With PBEsol, we obtain for a 2D form of molybdenum rhenium sulfide (MoReS4) a lattice constant a of 3.086 Å, a lattice constant b of 5.462 Å, an average distance from each atom to its closest neighbor of 2.380 Å and a distance between the outermost atomic planes of 3.292 Å.
Calculations on Mn2CoNi (Pmmm) (+1.5% biaxial strain in the (100) plane) with PBE yield a lattice constant a of 2.501 Å, a lattice constant b of 3.608 Å, a c-axis lattice parameter of 5.098 Å, a mass per unit volume of 8.213 g/cc, an average distance from each atom to its closest neighbor of 2.501 Å and a shortest Ni nearest-neighbour distance of 2.501 Å.
With PBE, we obtain for hexagonal Ti3Co3GeSi2 (#189) (+1% uniaxial strain along [1-100]) a lattice constant a of 6.089 Å, a c-axis lattice parameter of 3.758 Å, a mass per unit volume of 6.219 g/cc, an average distance from each atom to its closest neighbor of 2.420 Å, a shortest Ge nearest-neighbour distance of 2.410 Å and a distance from Ge to its farthest first-shell neighbor of 2.677 Å.
Calculations on tetragonal tungsten chromium oxide (WCrO6) (#123) with r²SCAN yield a lattice constant a of 5.231 Å, a c-axis lattice parameter of 3.743 Å, a mass per unit volume of 5.381 g/cc, an average distance from each atom to its closest neighbor of 1.828 Å, a shortest W nearest-neighbour distance of 1.871 Å and a distance from W to its farthest first-shell neighbor of 1.897 Å.
With PBEsol, we obtain for orthorhombic barium strontium titanium oxide (Ba2SrTi3O9) (#65) (+1.5% biaxial strain in the (001) plane) a lattice constant a of 5.675 Å, a lattice constant b of 17.00 Å, a c-axis lattice parameter of 3.911 Å, a mass per unit volume of 5.719 g/cc, an average distance from each atom to its closest neighbor of 2.141 Å and a shortest O nearest-neighbour distance of 1.956 Å.
Calculations on Mg3HgO4 (Cmmm) with PBE yield a lattice constant a of 6.365 Å, a lattice constant b of 8.903 Å, a c-axis lattice parameter of 3.138 Å, a mass per unit volume of 6.304 g/cc, an average distance from each atom to its closest neighbor of 2.163 Å and a shortest O nearest-neighbour distance of 2.091 Å.
Calculations on Pb2ZrTiO6 (Pmm2) with PBEsol yield a lattice constant a of 4.008 Å, a lattice constant b of 7.933 Å, a c-axis lattice parameter of 4.265 Å, a mass per unit volume of 7.953 g/cc, an average distance from each atom to its closest neighbor of 2.034 Å and a shortest Pb nearest-neighbour distance of 2.480 Å.
With PBEsol, we obtain for orthorhombic dinickel silicide (#62) a lattice constant a of 4.905 Å, a lattice constant b of 3.708 Å, a c-axis lattice parameter of 7.005 Å, a mass per unit volume of 7.585 g/cc and an average distance from each atom to its closest neighbor of 2.302 Å. In experiments on it, a = 7.061, b = 4.992, c = 3.741 Å (orthorhombic Co2Si-type, 300 K, Pbnm setting, powder x-ray diffraction, on the paper's own axes) and the density is 7.2 g/cm³ (290 K).
With PBEsol, we obtain for orthorhombic yttrium nickel silicide (YNiSi3) (#65) a lattice constant a of 3.895 Å, a lattice constant b of 20.90 Å, a c-axis lattice parameter of 3.921 Å, a mass per unit volume of 4.827 g/cc and an average distance from each atom to its closest neighbor of 2.387 Å. In the lab, YNiSi3 (Cmmm) shows a = 3.93, b = 21.021, c = 3.96 Å (single crystal, single-crystal X-ray diffraction, on the paper's own axes).
Calculations on TiGeO4 (F-43m) (at 6 GPa) with r²SCAN yield a lattice constant a of 8.026 Å, a mass per unit volume of 2.371 g/cc, a shortest Ti nearest-neighbour distance of 1.769 Å, a distance from Ti to its farthest first-shell neighbor of 1.769 Å and a relative volume change of -4.938 %.
With PBEsol, we obtain for Zr3TiN4 (R-3m) (-2% biaxial strain in the (0001) plane) a lattice constant a of 3.102 Å, a c-axis lattice parameter of 31.47 Å, a mass per unit volume of 7.174 g/cc, an average distance from each atom to its closest neighbor of 2.206 Å, a shortest Zr nearest-neighbour distance of 2.244 Å and a distance from Zr to its farthest first-shell neighbor of 2.249 Å.
With LDA, we obtain for orthorhombic Pd-Ni-Cd compound Pd2NiCd (#25) (spins alternating (001) planes) a lattice constant a of 2.765 Å, a lattice constant b of 4.368 Å, a c-axis lattice parameter of 4.658 Å, a mass per unit volume of 11.33 g/cc and an average distance from each atom to its closest neighbor of 2.654 Å.